First-principles data

MoCoGe (Pnma, #62) was studied in N12, where its ΔH_f equals -0.4 eV per atom.

Co4InSn2Sb (I4/mmm, #139) was studied in MACE-MPA-0 (machine-learned potential) (remark: without LO-TO splitting), where its highest-frequency Γ mode without LO–TO splitting equals 211 cm⁻¹.

Mg3Y4Co2 (P2/m) was studied in SevenNet-0 (machine-learned potential), where its K_0 equals 49 GPa.

VPt5Ag2 (I4/mmm, #139) was studied in HSE06 hybrid DFT, where its theoretical E_gap equals 0.0 eV.

MgScAl6 (P4/mmm, #123) (+1% biaxial strain in the (001) plane) was studied in HSE06 hybrid DFT, where its DOS within ~0.2 eV of E_F equals 0.315 states/eV per atom.

Within DD-r²SCANH, H4Hg2P2BrCl (Pmm2, #25) is found to have a theoretical E_gap of 4.4 eV.

Within SevenNet-0 (machine-learned potential), La4In5S13 (Pbam, #55) is found to have a V/N of 24 Å3/atom. Experimentally, La4In5S13 (Pbam) has a volume of 23.38 Å³/atom (diffraction).

BaHSeI (P63mc, #186) was studied in DFT (PBEsol), where its ΔH_f equals -1.3 eV per atom.

ZnWO4 (P2/c, #13) (-1% uniaxial strain along [001]) was studied in r2SCAN meta-GGA, where its V/N equals 11 Å3/atom. In experiments on unstrained ZnWO4 (P2/c), the volume is 11.07 Å³/atom (293 K, diffraction).

B82 Ni2In was studied in HSE06 hybrid DFT (remark: doubtful: it includes the strain energy of another functional's geometry), where its ΔH_f equals -0.1 eV per atom.

Within SevenNet-0 (machine-learned potential), Sr5Pd (P4/mmm) is found to have a ΔH_f of -0.2 eV per atom.

Within HISS, ScTe (P63/mmc, #194) (+0.75% biaxial strain in the (10-10) plane) is found to have a V/N of 25 Å3/atom. In the lab, unstrained ScTe (P63/mmc) shows a volume of 24.71 Å³/atom (293 K, diffraction).